Compound; Symmetry; System; Functional; Result; observed
alpha-sodium azide; -; -; PBEsol; εs 5.0; NaN3 (R-3m): static permittivity 6.4
monoclinic Be2 Ge1 O4; P2_1/c; temperature: 300, bands: hse06, carriers: electrons, doping: 19; AMSET (r²SCAN's bands fitted to HSE06's, with spin-orbit coupling); "Seebeck coefficient calculated with AMSET at 300 K and an electron concentration of 10¹⁹ cm⁻³ -189 uV/K; n-type PF_max at 300 K calculated with AMSET 3.9 μW/(cm K²); ZT at optimal n-type doping (T = 300 K, assumed κL) 0.11"; -
cubic CdPo (cadmium polonide); F-43m; -; r²SCAN+rVV10; V/N 37.7 Å³ per atom; volume 37.01 Å³/atom (diffraction)
tetragonal Cs1 Cu2 S2; I4/mmm; -; r²SCAN+rVV10; "width of the transparency window above the lowest plasmon 0.61 eV; width of the photon-energy range with indefinite permittivity 0.41 eV; C* (CIE L*C*h) 34; CIELAB lightness 57; redness (a*) -19; CIE 1976 colour parameter b* 29"; -
trigonal Sb4 Sn5 Te3; P-3m1; -; r²SCAN+rVV10; net magnetic moment μ 0.00 Bohr magnetons per atom; -
tetragonal Y2O2Te (yttrium oxytelluride); I4/mmm; -; r²SCAN+rVV10; "electron DOS mass 3.70 m₀; m*e along the lightest axis 1.08 m₀; energy of the next band above the CBM at the same k-point, relative to the CBM 1.49 eV; DOS effective mass md* for holes 2.82 m₀; minimum eigenvalue of the hole effective-mass tensor 0.31 m₀; effective hole mass mh* along the direction of largest mass 5.77 m₀"; -
hexagonal H9 K2 Tc1; P-62m; -; r2SCAN; "calculated density 2.13 g/cc; energy relative to competing phases -69 meV atom⁻¹; E_coh per atom 2.70 eV atom⁻¹"; -
rhombohedral F3 Rb1 Sn1; R3m; -; r²SCAN+rVV10; "calculated density 4.21 g/cc; energy relative to competing phases 97 meV atom⁻¹; E_coh per atom 4.04 eV atom⁻¹"; -
Ni6GeTe2; I4mm; -; r2SCAN; heat of formation -0.17 eV atom⁻¹; -
Cu9Ga13S24; P-4; -; HSE06+D3; V/N 18.7 Å³ per atom; -
CaPb2F6; P-62m; -; r2SCAN; calculated Eg 3.39 eV; -
antiperovskite Sr3PbO; Pm-3m; -; r2SCAN; "calculated density 5.85 g/cc; energy relative to competing phases -46 meV atom⁻¹; E_coh per atom 3.87 eV atom⁻¹"; -
K2Na(BF4)3; P213; -; r²SCAN, of the electrons alone, at long wavelengths; "Δn 0.000; real part of the refractive index 1.288"; -
orthorhombic Ag2 I2 Te1 Zn1; Pmn2_1; -; r²SCAN+rVV10; effective mass of electrons 0.17 m₀; -
monoclinic B2 O9 Si3; C2; -; r²SCAN+rVV10; "calculated density 2.58 g/cc; E_coh per atom 6.63 eV atom⁻¹"; -
tetragonal Li6 Mo1 N4; P4_2/nmc; -; r2SCAN; V/N 9.8 Å³ per atom; -